crystal, space group, case, theory, cell volume per atom [Å^3/atom], lab value
Fe1 Nb5, P4/mmm, -, HSE, 17.1, -
digallium pentatelluride, I4/m, -, PET-MAD-S 1.6 (machine-learned potential), 32.4, -
PdPtAgGa, I4/mmm, +1% biaxial strain in the (001) plane, r²SCAN, 15.4, -
Cu1 Ni1 Ru1 Ta1, P-1, -, HSE, 13.2, -
Al5 C3 N1, P6_3mc, +1.5% biaxial strain in the (10-10) plane, GGA-PBEsol, 11.6, unstrained Al5 C3 N1 (P63mc): volume 11.22 Å³/atom (diffraction)
lime (CaO), -, +1% biaxial strain in the (110) plane, BLYP+D3, 14.0, "unstrained CaO (Fm-3m): volume 13.97 Å³/atom (293 K, diffraction)"
Ge1 P2 Pb1, I-42d, -, GGA-PBEsol, 23.0, -
Cd2 Mg1 O6 W1, R3, at 2.5 GPa, r²SCAN, 11.4, -
Mg3 Pb1 Se4, I-42m, -, PET-OMAD-S (machine-learned potential), 29.0, -
Cs1 I2, C2/m, +2% biaxial strain in the (100) plane, GGA-PBEsol, 53.5, -
As1 Au1 Mg2, Fm-3m, -, r2SCAN+D3(BJ), 18.2, -
Cd1 Pb6 Se7, I4/mmm, -, HSE, 28.7, -